Mo2Fe3Si (P63/mmc) / DFT (r2SCAN) / largest atomic magnetic moment 2.48 μ_B / magnetization 1.13 T / Fermi-level spin polarization magnitude 9 % / ferromagnetic stabilization energy relative to the lowest competing magnetic order 15 meV per magnetic atom
Sc3SbTe2 (R-3m) / DFT (PBEsol) / net magnetic moment μ 0.00 μB per atom
MoNb4Ba7O20 (P-3m1, No. 164) / hybrid DFT (HSE06) / formation energy -2.88 eV per atom
corundum-type Ta2Mg4O9 / derived from HSE06, and from the study of self-trapping (r2SCAN, with the carrier's self-interaction removed), with any spin-orbit correction / calculated E_g (incl. any SOC shift) − STH level depth 3.67 eV
Mo10Ag6O33 (P-1, No. 2) / DFT (r2SCAN) / volume 13.3 Å3/atom [expt.: volume 13.71 Å³/atom (diffraction)]
cubic boron arsenide(110) surface (F-43m, No. 216) / r2SCAN+rVV10 / surface formation energy 1.81 J/m2
SrCuScTe3 (Cmcm) / r2SCAN+rVV10 / bulk modulus K 47 GPa
ZnMg2O3 (P-3m1, No. 164), ion: Mn2+, site: Mg / a hybrid's calculation of manganese's light (HSE06 ΔSCF on r2SCAN+U's structure, scaled to measurement) / luminescence energy of divalent manganese 1.67 eV
GaRh3Mg3(110) surface (Cmmm, No. 65) / DFT (r2SCAN) / surface formation energy 1.35 J/m2
sodium tantalum oxide (Cmcm, No. 63) / r2SCAN+rVV10 / volume 11.7 Å3/atom [expt.: NaTaO3 (Pnma): volume 11.74 Å³/atom (diffraction)]
AgCuCdSiSe4 (Pc) / r2SCAN+rVV10 / net magnetic moment μ 0.00 μB per atom
Tc2WSi (Fm-3m, No. 225) / DFT (r2SCAN) / bulk modulus K 304 GPa
ZrSc5N6(131) surface (C2/m, No. 12) / DFT (r2SCAN) (remark: on (131), next to N and Zr) / E_a(H2* dissociation, r2SCAN) 0.58 eV / H2 dissociation barrier starting from the gas-phase molecule at the r2SCAN level 0.482 eV / r2SCAN dissociative adsorption energy of H2 (adjacent fragments) 0.18 eV / r2SCAN transition-state energy for H2 dissociation 0.48 eV
calcite-type aluminum orthoborate (R-3c, No. 167) / DFT (r2SCAN) / bulk modulus K 227 GPa [expt.: bulk modulus 207.2 GPa (synchrotron powder XRD in a diamond anvil cell at room temperature)]
InRhSc (P-62m, No. 189) / r2SCAN+rVV10 / mean surface energy of the equilibrium morphology 1.54 J/m2 / ECS flatness 1.17 / degree of elongation of the equilibrium particle shape 1 / sphericity (Wulff construction) 0.96 / 5 nm particle formation energy -0.541 eV per atom
Fe6La2SrSi6 (I4/mmm, No. 139) / DFT (r2SCAN) / net magnetic moment μ 0.00 μB per atom
praseodymium stannate (Fd-3m, No. 227) / G0W0 with the Bethe-Salpeter equation (from r2SCAN) (remark: 4f levels left out) / calculated optical band gap (G0W0-BSE) 4.67 eV / G0W0-BSE energy of the first direct exciton 4.67 eV / calculated exciton binding energy E_b accounted for in the optical band gap 0.25 eV
FeYSi (P4/nmm, No. 129) / r2SCAN+rVV10 / calculated density 5.25 g/cc / formation energy with respect to competing phases 60 meV/atom / DOS at the Fermi level 0.35 per eV per atom
ordered Cd0.75Zn0.25O (Pmn21, No. 31) / DD-RSH-CAM with spin-orbit coupling / calculated bandgap 1.90 eV [expt.: Cd0.75Zn0.25O (alloy, Fm-3m): optical gap 2.8 eV]
SnHgAg2S4 (I-42m, No. 121) / hybrid DFT (HSE06) / net magnetic moment μ 0.00 μB per atom
In6TmCa (P4/mmm, No. 123) / DFT (r2SCAN) / volume 24.7 Å3/atom
Al8Te12S3 (C2/c, No. 15) / r2SCAN+rVV10 / calculated density 4.65 g/cc / formation energy with respect to competing phases -2 meV/atom / atomization energy per atom 3.64 eV per atom
Th3P4-type zirconium(IV) nitride / DFT (r2SCAN) / calculated density 7.04 g/cc / formation energy with respect to competing phases 61 meV/atom / atomization energy per atom 6.92 eV per atom [expt.: density 7.15 g/cm³ (cubic (c-Zr3N4))]
Sn2GaNb5(101) surface (I4/mcm, No. 140) / r2SCAN+rVV10 / work function φ 4.16 eV
O3-NaScO2 (R-3m) / hybrid DFT (HSE06) / calculated E_g^dir 6.58 eV / calculated density 3.55 g/cc / formation energy with respect to competing phases -186 meV/atom
VIn2O5 (Pna21, No. 33) / r2SCAN+U / shear modulus 82 GPa / elastic modulus (E) 213 GPa
AgBiMo2O8 (C2/m) / hybrid DFT (HSE06) / calculated E_g^dir 3.10 eV
SnCu16La15O48 (P1, No. 1) / r2SCAN+U / net magnetic moment μ 0.01 μB per atom
FeCaF5 (P21/c, No. 14) / PBEsol with ACBN0's U's / average p-shell U value of the most electronegative anion from the ACBN0 functional 9.7 eV
anatase (titania), (213) surface plane / r2SCAN+U+rVV10 / surface formation energy 1.13 J/m2 [expt.: TiO2 (anatase, I41/amd): mean surface energy 0.74 J/m² (anhydrous surface)]
CuLiCO3 (Ibca, No. 73) / DFT (r2SCAN) / net magnetic moment μ 0.00 μB per atom
Zr3GeN2 (P63/mmc, No. 194) / the RPA on formation and cohesion (on r2SCAN's orbitals) (remark: from hcp Zr) / RPA formation energy -1.43 eV per atom